HISS gives Sr2BiSbO6 (R-3, no. 148) an atomic volume of 14.5 Å3/atom.
GAM gives LaYO3 (R-3, no. 148) an atomic volume of 16.6 Å3/atom.
rev-vdW-DF2 gives SnHg2ZnTe4 (R3m) (remark: doubtful: it includes the strain energy of another functional's geometry) a formation energy of -0.11 eV atom⁻¹.
HSE06 predicts that PdPbF6 (R-3, no. 148) ((0001)-plane biaxial strain: -1%) (remark: doubtful: it relaxed to a cell whose proportions differ from the given one's by over 8%) has an atomic volume of 18.0 Å3/atom.
GW (G0W0 from HSE06) predicts that LiTlSSe (I212121, no. 24) has a calculated bandgap of 2.31 eV.
HSE06 gives RbCO3 (R-3c, no. 167) a Hill shear modulus of 4.39 GPa, a Young's modulus (Voigt–Reuss–Hill average) of 11.91 GPa, an elastic tensor component C11 of 24.42 GPa, an elastic tensor component C12 of 10.95 GPa, an elastic tensor component C13 of 11.64 GPa and an elastic tensor component C33 of 14.07 GPa.
PET-OMat-S (machine-learned potential) predicts that NaAgHgGeSSe3 (P1, no. 1) has a B0 of 32 GPa.
r2SCAN predicts that TaIrSi (F-43m, no. 216) ((001)-plane biaxial strain: -1.5%) has an atomic volume of 17.1 Å3/atom. Experimentally, unstrained TaIrSi (Pnma) has a volume of 14.64 Å³/atom (diffraction).
r2SCAN gives TlScF6 (R-3) (+3.6% uniaxial strain along [0001], other dimensions held) a total (electronic + ionic) dielectric constant of 8.1.
AM05 predicts that Mg4HgO5 (I4/m, no. 87) (remark: doubtful) has a mh* (harmonic average over directions) of 1.836 m₀.
r2SCAN gives TiTaMo2 (Fm-3m, no. 225) a DOS within ~0.2 eV of EF of 1.188 states/eV per atom and a mean magnitude of the group velocity on the Fermi surface of 5.038 10⁵ m/s.
r2SCAN predicts that BeMg2Zn2Te5 (R3m, no. 160) ([1-100] axis strained uniaxially by -2.4%) (remark: without LO-TO splitting) has a highest phonon wavenumber at q = 0 (without LO–TO splitting) of 468 cm⁻¹.